{"compound": "Sr2CuO3", "space_group": "Immm", "system": "-2% biaxial strain in the (010) plane", "method": "LDA", "atomic volume [A^3/atom]": 13.4, "experiment": "unstrained Sr2CuO3 (Immm): volume 14.54 Å³/atom (diffraction)"}
{"compound": "NbSiC₂", "space_group": "R3m", "method": "r²SCAN", "atomic volume [A^3/atom]": 12.3}
{"compound": "Li₂CdI₄", "space_group": "I-42m", "method": "r2SCAN+rVV10", "atomic volume [A^3/atom]": 35.7}
{"compound": "CuAg₃Si₂Se₆", "space_group": "P1", "method": "LDA", "atomic volume [A^3/atom]": 22.5}
{"compound": "TlSe-type KInS₂", "space_group": "I4/mcm", "method": "optB88-vdW", "atomic volume [A^3/atom]": 25.8, "experiment": "KInS2 (C2/c): volume 27.91 Å³/atom (diffraction)"}
{"compound": "NiWTe", "space_group": "P3m1", "method": "optB88-vdW", "atomic volume [A^3/atom]": 18.2}
{"compound": "BaMgAu2", "space_group": "R-3m", "method": "r²SCAN", "atomic volume [A^3/atom]": 27.0}
{"compound": "VS2", "space_group": "R-3m", "system": "+0.8% biaxial strain in the (0001) plane", "method": "rVV10", "atomic volume [A^3/atom]": 18.1}
{"compound": "YCoSi", "space_group": "P4/nmm", "method": "OFR2", "atomic volume [A^3/atom]": 17.0}
{"compound": "Tl₂ZrF₆", "space_group": "P-3m1", "system": "at 7.5 GPa", "method": "SOGGA", "atomic volume [A^3/atom]": 14.5}
{"compound": "silicon ditelluride", "space_group": "I-42d", "system": "+0.8% uniaxial strain along [001]", "method": "LDA", "remark": "doubtful: it relaxed to a cell whose proportions differ from the given one's by over 8%", "atomic volume [A^3/atom]": 30.4}
{"compound": "HfW3S6Te2", "space_group": "P3m1", "method": "vdW-DF3-opt2", "atomic volume [A^3/atom]": 20.4}
{"compound": "RuCu₃Al₄", "space_group": "P4/mmm", "method": "vdW-DF-cx", "atomic volume [A^3/atom]": 13.2}
{"compound": "stannite-type Cu₂ZnSiTe₄", "method": "r²SCAN", "atomic volume [A^3/atom]": 26.6}
{"compound": "GaAlP₂", "space_group": "R-3m", "system": "+3% biaxial strain in the (0001) plane", "method": "PBEsol", "atomic volume [A^3/atom]": 21.6}
{"compound": "Sc3AlN4", "space_group": "Pm-3m", "system": "at 10 GPa", "method": "r²SCAN", "atomic volume [A^3/atom]": 10.4}
{"compound": "YGaO₃", "space_group": "R3c", "method": "r²SCAN", "atomic volume [A^3/atom]": 11.3}
{"compound": "cobalt monoarsenide", "space_group": "Pnma", "method": "r²SCAN", "atomic volume [A^3/atom]": 13.1, "experiment": "volume 13.52 Å³/atom (diffraction)"}
{"compound": "VGe₂I₆", "space_group": "C2/m", "method": "rVV10", "atomic volume [A^3/atom]": 35.2}
{"compound": "LiAuH₂", "space_group": "R-3m", "system": "-1% uniaxial strain along [11-20]", "method": "HSE06", "atomic volume [A^3/atom]": 10.8}
{"compound": "Ti₆PdIn", "space_group": "Pm-3", "method": "LDA", "atomic volume [A^3/atom]": 15.8}
{"compound": "Sr₄Ag₃AuP₂Sb₂", "space_group": "Imm2", "method": "PET-OMAD-S (machine-learned potential)", "atomic volume [A^3/atom]": 25.1}
{"compound": "Zr₄CN₃", "space_group": "Amm2", "method": "r²SCAN", "atomic volume [A^3/atom]": 12.6}
{"compound": "Ba₂ZnIn₃", "space_group": "Cm", "method": "r2SCAN+SOC", "atomic volume [A^3/atom]": 31.0}
{"compound": "Sn₂Ge₃SeTe₄", "space_group": "R3m", "system": "-1.6% biaxial strain in the (11-20) plane", "method": "rev-vdW-DF2", "atomic volume [A^3/atom]": 29.0}
{"compound": "BaCuSn", "space_group": "Imm2", "method": "PBEsol", "atomic volume [A^3/atom]": 26.5}
{"compound": "L21 HfPd₂Sn", "method": "BEEF-vdW", "atomic volume [A^3/atom]": 18.2}
{"compound": "In₂STe₂", "space_group": "Imm2", "method": "PET-OMAD-S (machine-learned potential)", "atomic volume [A^3/atom]": 31.7}
{"compound": "SrCaYAgSe₄", "space_group": "P2/m", "system": "+1.6% biaxial strain in the (001) plane", "method": "MACE-MPA-0 (machine-learned potential)", "atomic volume [A^3/atom]": 27.3}
{"compound": "CdMg₂STe₂", "space_group": "C222", "method": "PBEsol", "atomic volume [A^3/atom]": 26.4}
{"compound": "infinite-layer CaCuO₂", "method": "PBEsol", "atomic volume [A^3/atom]": 11.5}
{"compound": "BeMg₂O₃", "space_group": "Imm2", "method": "MACE-MPA-0 (machine-learned potential)", "atomic volume [A^3/atom]": 10.4}